When ordered Ta0.5Nb0.5Al3 [C2/m] (pressure: 2 GPa) is calculated with DFT (PBEsol), the d_max from Al to its first coordination shell is 2.855 Å and the volume change is -1.417 %.
When AlMg [P4/mmm] is calculated with r2SCAN meta-GGA, the compression modulus is 61 GPa.
We ran HSE06@PBE on Mo2S3Se5W2 [Pm] (+2.4% biaxial strain parallel to (001), zero out-of-plane strain) and found that its calculated VBM–CBM gap is 1.12 eV.
When Co4GeNi4Si3 [Pm] is calculated with PET-OMat-S (machine-learned potential), the V/N is 11.0 A^3/atom.
We ran CHGNet 0.3.0+D3(BJ) (machine-learned potential) on HfO8Ti2Zr [Pm] and found that its V/N is 11.6 A^3/atom.
When BaBi2Mg2 [P-3m1] (-3% biaxial strain parallel to (0001)) is calculated with PET-OMAD-S+D3(BJ) (machine-learned potential), the softest optical mode frequency at q = 0 (negative if unstable) is 57.29 cm-1.
We ran r2SCAN meta-GGA on Li6SiTe8W [P-42m] (remark: doubtful: it includes the strain energy of another functional's geometry) and found that its E_f is -0.58 eV per atom.
When CdO6Sn2Zn [R3] (-0.75% biaxial strain parallel to (10-10)) is calculated with SevenNet-l3i5 (machine-learned potential), the strain energy is 0.846 meV atom⁻¹ and the mean in-plane normal stress in the tension-positive convention is -1.424 GPa.
When AlCu2GaO4 [Pnnm] (-4.5% biaxial strain parallel to (001), zero out-of-plane strain) is calculated with HSEsol, the calculated VBM–CBM gap is 3.64 eV. When unstrained CuAl0.5Ga0.5O2 (alloy, R-3m) is measured, the band gap is 2.84 eV (optical absorption).
When Ge5Si7 [Cm] is calculated with HSE06@PBE, the calculated minimum vertical band gap is 1.218 eV.
We ran DFT (PBEsol) on As4Si3 [Fd-3m] (remark: doubtful) and found that its average DOS within approximately ±0.4 eV of the Fermi level is 0.428 states/eV per atom.
When LiN2Ta [R-3m] is calculated with DFT (PBE), the E_f is -0.89 eV per atom.
We ran DFT (PBEsol) on CuIr [P4/mmm] and found that its single-crystal elastic constant C13 is 228.3 GPa, its single-crystal elastic constant C33 is 267.5 GPa, its single-crystal elastic constant C44 is 118.9 GPa, its Drude plasma energy ħω_p averaged over directions is 7.507 eV, its free-carrier plasma energy in the ab plane is 8.059 eV and its c-axis Drude plasma frequency is 6.258 eV.
We ran r2SCAN meta-GGA on Ba2GaO6V [Pmm2] and found that its hole effective mass (harmonic mean over directions) is 1.499 m0.
We ran DFT (PBE) on C3Nb4Zr2 [C2/m] and found that its V/N is 15.0 A^3/atom.
We ran DFT (PBE) on Hf2TiNb2N5 [Immm] (+2.25% biaxial strain in the (010) plane) and found that its average DOS within approximately ±0.2 eV of the Fermi level is 0.440 states/eV per atom, its strain energy is 21.11 meV atom⁻¹ and its mean in-plane normal stress in the tension-positive convention is 12.79 GPa.